Q: What does LAK give for TmAu3 [Pmmn]?
A: The volume is 21 A^3/atom.
Measurements on it find a volume of 18.83 Å³/atom (diffraction).